chalcopyrite silver aluminium sulfide was studied in r²SCAN (remark: doubtful: two programs disagree under PBEsol), where its volume equals 21.2 Å³ per atom. In experiments on it, the volume is 20.80 Å³/atom (diffraction).
rhombohedral MgZnC (#166) (periodic 2/2 multilayer) was studied in SevenNet-l3i5 (machine-learned potential), where its E_f equals 0.29 eV atom⁻¹.